NaMnAs (P4/nmm) by revPBE → volume per atom 20.8 Å³ per atom; vs experiment: volume = 20.87 Å³/atom (diffraction)